DFT results

VCl3 in #12
functional: rVV10
cell parameter a: 6.046 angstrom
b lattice parameter: 10.30 angstrom
lattice constant c: 6.120 angstrom
density ρ: 2.909 g/cm³
nearest-neighbor distance averaged over all atoms: 2.388 angstrom
lattice angle β of the conventional cell: 109.5 deg
expt.: VCl3 (R-3): density 2.87 g/cm³ (X-ray density)

Fe4Pt3Ni7 in #123, Mn(Ni) defect (site 1 of 4), 14.3% Mn
functional: DFT (PBEsol)
cell parameter a: 2.594 angstrom
lattice constant c: 24.61 angstrom
average bond length at the dopant site (12 nearest neighbors): 2.603 angstrom
relative change in mean atomic volume: 0.314 %

VPt8 in #139, Ti(Pt) defect (next to 10 Pt and 2 V), 1 in 24
functional: DFT (PBEsol)
cell parameter a: 8.261 angstrom
lattice constant c: 3.883 angstrom
average bond length at the dopant site (12 nearest neighbors): 2.715 angstrom
relative change in mean atomic volume: 0.025 %

Ag2GaSnSe4 in #82, Li(Ag) defect (site 1 of 2), 1 in 10
functional: r2SCAN meta-GGA
cell parameter a: 6.073 angstrom
lattice constant c: 11.87 angstrom
average bond length at the dopant site (4 nearest neighbors): 2.609 angstrom
relative change in mean atomic volume: -0.419 %

rhombohedral BiAlO3 in #161, Cr(Al) defect, 1 in 8
functional: HSE06 hybrid DFT
cell parameter a: 5.384 angstrom
lattice constant c: 13.41 angstrom
average bond length at the dopant site (6 nearest neighbors): 1.977 angstrom
relative change in mean atomic volume: 0.931 %

TiCu2 in P6/mmm, Zr substituting for Ti, 1 in 9
functional: r2SCAN meta-GGA
cell parameter a: 4.235 angstrom
lattice constant c: 2.547 angstrom
average bond length at the dopant site (14 nearest neighbors): 2.759 angstrom
relative change in mean atomic volume: 1.786 %

RbGdTe4 in P4/nbm
functional: DFT (PBEsol)
cell parameter a: 6.759 angstrom
lattice constant c: 9.085 angstrom
density ρ: 6.026 g/cm³
nearest-neighbor distance averaged over all atoms: 3.026 angstrom
min. internuclear distance: 2.811 angstrom
expt.: a = 6.859, c = 9.001 Å (diffraction)

AgHgF6 in #2
functional: DFT (PBEsol)
cell parameter a: 5.755 angstrom
b lattice parameter: 5.760 angstrom
lattice constant c: 5.791 angstrom

Ga3AlSeTe5 in #8
functional: r2SCAN meta-GGA
cell parameter a: 13.82 angstrom
b lattice parameter: 4.168 angstrom
lattice constant c: 12.14 angstrom

Ag2TeSe4 in #55, As(Se) defect (2-fold site), 1 in 16
functional: r2SCAN meta-GGA
remark: doubtful: the cells may differ in a second way, such as a distortion that only some of them made, so their differences needn't come from the stated change
cell parameter a: 6.118 angstrom
b lattice parameter: 14.63 angstrom
lattice constant c: 3.939 angstrom
relative change in mean atomic volume: 0.414 %

HfZr4Zn3 in #123
functional: DFT (PBEsol)
cell parameter a: 3.153 angstrom
lattice constant c: 15.24 angstrom

ZrN in #189
functional: r2SCAN meta-GGA
cell parameter a: 5.477 angstrom
lattice constant c: 3.049 angstrom
density ρ: 6.617 g/cm³
nearest-neighbor distance averaged over all atoms: 2.220 angstrom
mean Zr–neighbor distance (3 nearest neighbors): 2.241 angstrom
expt.: ZrN (cubic, Fm-3m): density 7.32 g/cm³ (293 K)

Ag9Cu in #10
functional: r2SCAN meta-GGA
cell parameter a: 7.008 angstrom
b lattice parameter: 2.896 angstrom
lattice constant c: 8.520 angstrom
density ρ: 10.26 g/cm³
nearest-neighbor distance averaged over all atoms: 2.796 angstrom
lattice angle β of the conventional cell: 104.5 deg

alpha-Sn in #227, Zn(Sn) defect, 1 in 32
functional: r2SCAN meta-GGA
cell parameter a: 6.530 angstrom
average bond length at the dopant site (4 nearest neighbors): 2.613 angstrom
relative change in mean atomic volume: -1.672 %

PuRu3C in Pm-3m, Hf substituting for Pu, 14.3% Hf
functional: DFT (PBEsol)
cell parameter a: 4.098 angstrom
average bond length at the dopant site (12 nearest neighbors): 2.856 angstrom
relative change in mean atomic volume: -0.665 %

AuCu8, (101)-oriented film, about 10 Å thick ({311} on the underlying cubic axes)
functional: DFT (PBEsol)
cell parameter a: 7.711 angstrom
b lattice parameter: 8.523 angstrom
nearest-neighbor distance averaged over all atoms: 2.452 angstrom
out-of-plane distance between the outermost atoms: 8.445 angstrom